Simulation summary

Sr2NiSn2 (C2/m, #12) / r2SCAN meta-GGA / ΔEf: -0.55 eV atom⁻¹
Rb4AgAuAs2 (C2/m, #12) / r2SCAN+rVV10 / electron mass 4° off the ab-plane normal: 0.21 m0 / effective mass of electrons along the crystallographic b axis: 0.59 m0 / me* at 4° from a: 0.88 m0
La2CuIrO6 (C2/m, #12), 193Ir Mössbauer effect / r2SCAN meta-GGA / chemical isomer shift of Ir relative to iridium metal: -0.90 mm/s
Co3Ni2 (P4/mmm, #123) / r2SCAN meta-GGA / hyperbolic spectral bandwidth Δ(ħω): 0.00 eV / average interband ε₂ between 800 and 2500 nm: 37
SrNiIrB2 (I-4m2) / r2SCAN meta-GGA / magnitude of the Ni quadrupole coupling constant: 4.94 MHz / highest zero-field quadrupole resonance frequency of the Ni nuclei: 2.47 MHz / electric field gradient Vzz at B: -0.82 ×10²¹ V/m² / quadrupole asymmetry parameter for boron: 0.90 / magnitude of the B quadrupole coupling constant: 0.803 MHz / highest zero-field quadrupole resonance frequency of the B nuclei: 0.452 MHz
KSmP2S6 (P2_1, #4) / r2SCAN shifted to the HSE06 gap (remark: 4f levels left out) / direct absorption onset at α = 1 μm⁻¹: 3.80 eV / calculated absorption threshold measured from the band-gap energy: 0.22 eV / direct absorption onset at α = 10 μm⁻¹: 4.03 eV / direct optical absorption coefficient α at λ = 589 nm: 0.00 per μm / limiting efficiency of a 0.5-micrometre-thick solar cell based on the direct absorption spectrum: 0.4 %
Cs4RbK3Cl8 (R-3m, #166) / HSE06 hybrid DFT / calculated band gap with SOC: 6.26 eV
Sr2AcPaO6 (P2_1/c, #14) / r2SCAN meta-GGA / average Bader volume of Sr: 17.6 Å³ / average Bader volume of Ac: 22.0 Å³ / average Bader volume of Pa: 15.8 Å³ / average Bader volume of O: 16.4 Å³
spinel Y2MgTe4 / r2SCAN+rVV10 / n-type DOS effective mass: 0.33 m0 / Nc at 300 K: 4.8e+18 cm^-3 / energy difference between the first and second conduction bands: 0.59 eV / hole mass: 0.69 m0 / hole DOS mass mdh: 1.6 m0 / effective density of states for holes at T = 300 K: 4.9e+19 cm^-3
YSc2Al2 (P4/mbm, #127) / r2SCAN meta-GGA / R(450 nm): 40 % / R(550 nm): 44 % / R(633 nm): 51 % / R(650 nm): 52 %
C12H13N3O2S (P-1, #2) / r2SCAN+rVV10 / E(VB) − E(VB−1): 0.10 eV
NiSi (C2/m, #12) / r2SCAN meta-GGA (remark: metallic, and in good metals electrons carry most of the heat) / Pugh's ratio B/G: 2.40 / P-wave velocity VP: 6.60 km s⁻¹ / transverse acoustic velocity: 3.41 km s⁻¹ / vm: 3.82 km s⁻¹ / Debye temperature (ΘD): 497 K / κL,min: 1.4 W/m-K [measured: NiSi (Pnma): Debye temperature 497 K (single crystal, calorimetric, T^3 term of the low-temperature specific heat)]